DFT results

Calculations on Hf1 S6 Sn1 Zr1 (P3m1, no. 156) (under an applied pressure of 8 GPa) with r²SCAN yield a density of states within about 0.2 eV of the Fermi level of 0.437 states/eV per atom.
Calculations on C1 N1 Nb1 W1 (Pmm2, no. 25) with GGA-PBE yield a density of states within about 0.2 eV of the Fermi level of 0.116 states/eV per atom.
With r²SCAN+rVV10, we obtain for nickeline (nickel monoarsenide) (P6_3/mmc, no. 194) a density of states within about 0.2 eV of the Fermi level of 0.475 states/eV per atom and a mean Fermi velocity of 6.575 10⁵ m/s.
Calculations on Ni1 Pd1 (P-3m1, no. 164) with revPBE yield a density of states within about 0.2 eV of the Fermi level of 1.897 states/eV per atom, a mean Fermi velocity of 2.092 10⁵ m/s, a spin polarisation near the Fermi level of -74.67 % and a largest spin moment on one atom of 0.841 μB.
Calculations on Ca1 Ga2 (P6_3/mmc, no. 194) with r²SCAN yield a density of states within about 0.2 eV of the Fermi level of 0.090 states/eV per atom.
Calculations on Fe1 O4 Y2 (I4/mmm, no. 139) (under an applied pressure of 4 GPa) with GGA-PBE yield a density of states within about 0.2 eV of the Fermi level of 0.330 states/eV per atom, a spin polarisation near the Fermi level of -70.38 % and a largest spin moment on one atom of 2.702 μB.
Calculations on B2 PdAl (Pm-3m, no. 221) with GGA-PBE yield a density of states within about 0.2 eV of the Fermi level of 0.326 states/eV per atom, a mean Fermi velocity of 9.713 10⁵ m/s, a shear modulus (Hill average) of 50.83 GPa, a Young's modulus (Hill average) of 137.4 GPa, an elastic constant C11 of 188.6 GPa and an elastic constant C12 of 137.7 GPa.
Calculations on Ag3 Cu1 Ni2 Sn2 (Pm, no. 6) with DFT-LDA (remark: doubtful: the average over energy may be far from the value at the Fermi level itself, and can even change the other way) yield a density of states within about 0.2 eV of the Fermi level of 0.449 states/eV per atom.
With GGA-PBE, we obtain for WSn2S6 (P-3m1) a density of states within about 0.2 eV of the Fermi level of 0.180 states/eV per atom.
With GGA-PBE, we obtain for Co1 Ru1 Si2 (Pmm2, no. 25) (using the CoNiSi2 cell parameters) a density of states within about 0.2 eV of the Fermi level of 0.661 states/eV per atom, a mean Fermi velocity of 2.670 10⁵ m/s, a spin polarisation near the Fermi level of 2.70 % and a largest spin moment on one atom of 0.467 μB.
With GGA-PBEsol, we obtain for Ba1 Li4 Mg1 Si2 (Pmm2, no. 25) (-2.4% (100) biaxial strain) (remark: doubtful: the average over energy may be far from the value at the Fermi level itself, and can even change the other way) a density of states within about 0.2 eV of the Fermi level of 0.159 states/eV per atom.
Calculations on B8 Cr1 Mn1 (P2/m, no. 10) with GGA-PBEsol yield a density of states within about 0.2 eV of the Fermi level of 0.230 states/eV per atom, a spin polarisation near the Fermi level of 33.59 % and a largest spin moment on one atom of 0.502 μB.
Calculations on Ag3 Ni3 Sn2 (P4mm, no. 99) with AM05 yield a density of states within about 0.2 eV of the Fermi level of 0.611 states/eV per atom.
With GGA-PBE, we obtain for B4 Co1 Fe3 (Pm, no. 6) (-1.5% (001) biaxial strain) a density of states within about 0.2 eV of the Fermi level of 0.647 states/eV per atom, a spin polarisation near the Fermi level of -69.61 %, a largest spin moment on one atom of 1.329 μB, an energy relative to the unstrained cell of 4.984 meV/atom and a mean in-plane stress, positive in tension of -6.969 GPa.
Calculations on Au1 Bi1 H4 (Cmmm, no. 65) (under an applied pressure of 4 GPa) with LAK yield a density of states within about 0.2 eV of the Fermi level of 0.219 states/eV per atom.
Calculations on As1 Hf1 (Fm-3m, no. 225) with r²SCAN yield a density of states within about 0.2 eV of the Fermi level of 0.440 states/eV per atom and a mean Fermi velocity of 8.548 10⁵ m/s.
Calculations on a free-standing 2D crystal of Mo2 S5 Se1 Ta1 with GGA-PBE yield a density of states within about 0.2 eV of the Fermi level of 0.340 states/eV per atom.
With GGA-PBEsol, we obtain for B2 In1 Sb3 (P3m1, no. 156) (under an applied pressure of 1.5 GPa) (remark: doubtful) a density of states within about 0.2 eV of the Fermi level of 0.334 states/eV per atom.
Calculations on Cu5 Ir3 (Cmm2, no. 35) (using the Ir3Co5 cell parameters) with GGA-PBEsol yield a density of states within about 0.2 eV of the Fermi level of 0.680 states/eV per atom.
With PW91, we obtain for Au1 Cd1 In8 (C222, no. 21) a density of states within about 0.2 eV of the Fermi level of 0.417 states/eV per atom.
Calculations on Co1 Pt2 Si6 (I4/mmm, no. 139) ([100], [001] shear strain component = +6.75%) with GGA-PBEsol yield a density of states within about 0.2 eV of the Fermi level of 0.181 states/eV per atom, an energy relative to the unstrained cell of 11.79 meV/atom and a shear stress of 3.787 GPa.
Calculations on FeB4 (Pnnm) (+3% biaxial strain in the (010) plane) with PW91 yield a density of states within about 0.2 eV of the Fermi level of 0.315 states/eV per atom.
Calculations on ordered Hf0.5Ti0.5VSi2 (Pm, no. 6) ([100], [010] shear strain component = +1.5%) with r²SCAN+rVV10 yield a density of states within about 0.2 eV of the Fermi level of 0.566 states/eV per atom.
With r²SCAN+rVV10, we obtain for high-temperature hexagonal cesium trichlorocuprate(II) (P6_3/mmc, no. 194) (under an applied pressure of 3 GPa) a density of states within about 0.2 eV of the Fermi level of 0.609 states/eV per atom, a spin polarisation near the Fermi level of -99.99 % and a largest spin moment on one atom of 0.557 μB. In experiments on CsCuCl3 (P6122), the ordered moment is 0.58 μB (for Cu, at 4.2 K, by neutron diffraction, on a single crystal).
With GGA-PBEsol, we obtain for Cr1 N2 Zr1 (P-3m1, no. 164) (remark: not the ground state) a density of states within about 0.2 eV of the Fermi level of 0.367 states/eV per atom, a mean Fermi velocity of 2.921 10⁵ m/s, a spin polarisation near the Fermi level of 46.71 %, a shear modulus (Hill average) of 149.6 GPa, a Young's modulus (Hill average) of 371.1 GPa and an elastic constant C11 of 379.5 GPa.
Calculations on AuCu3-type LuGa3 with r²SCAN yield a density of states within about 0.2 eV of the Fermi level of 0.359 states/eV per atom, a mean Fermi velocity of 8.241 10⁵ m/s, a shear modulus (Hill average) of 45.72 GPa, a Young's modulus (Hill average) of 115.1 GPa, an elastic constant C11 of 142.3 GPa and an elastic constant C12 of 47.97 GPa.
With DFT-LDA, we obtain for Al1 Br2 Pb2 Pd3 (Imm2, no. 44) (remark: doubtful: the k-mesh, or the interpolation on it, may be too coarse) a density of states within about 0.2 eV of the Fermi level of 0.352 states/eV per atom.
Calculations on C15 MgZn2 (relaxed from Fd-3m) with revTPSS yield a density of states within about 0.2 eV of the Fermi level of 0.229 states/eV per atom.
With GGA-PBE, we obtain for niobium mononitride (Fm-3m, no. 225) a density of states within about 0.2 eV of the Fermi level of 0.501 states/eV per atom, a shear modulus (Hill average) of 124.3 GPa, a Young's modulus (Hill average) of 328.8 GPa, an elastic constant C11 of 643.4 GPa, an elastic constant C12 of 141.2 GPa and an elastic constant C44 of 74.41 GPa. When it is measured, the shear modulus is 165 GPa (Voigt average of elastic constants measured by neutron scattering), the Young's modulus is 360 GPa (cubic, 298 K), the C11 is 608 GPa (295 K, neutron scattering), the C12 is 134 GPa (295 K, neutron scattering) and the C44 is 117 GPa (295 K, neutron scattering).
Calculations on ferrous selenide (P4/nmm, no. 129) with GGA-PBE (remark: doubtful) yield a density of states within about 0.2 eV of the Fermi level of 0.754 states/eV per atom and a mean Fermi velocity of 2.460 10⁵ m/s.
With DFT-LDA, we obtain for S2 Y1 Zr1 (R-3m, no. 166) (under an applied pressure of 9 GPa) a density of states within about 0.2 eV of the Fermi level of 0.433 states/eV per atom and a mean Fermi velocity of 7.921 10⁵ m/s.
With GGA-PBEsol, we obtain for Al3 Cu3 Rh2 (P-6m2, no. 187) a density of states within about 0.2 eV of the Fermi level of 0.438 states/eV per atom.